First-principles data

[GGA-PBE] cubic cesium sulfide Cs₄S (Pm3̄m): density = 2.60 g/cm³, energy above competing phases = 109 meV/atom, cohesive energy = 1.69 eV/atom, states at Fermi level = 0.45 per eV per atom
[r²SCAN] rhombohedral copper iron chromium sulfide CuFe₂Cr₃S₈ (R3m): density = 4.01 g/cm³, energy above competing phases = 17 meV/atom, cohesive energy = 4.20 eV/atom
[HSE] hexagonal germanium(IV) oxide (P6̄m2): theoretical band gap = 1.25 eV [measured: GeO2 (rutile, P42/mnm): band gap = 4.68 eV (10 K, optical absorption)]
[r²SCAN] Lu4Rh7As6 (Im-3m): volume = 16.6 Å³ per atom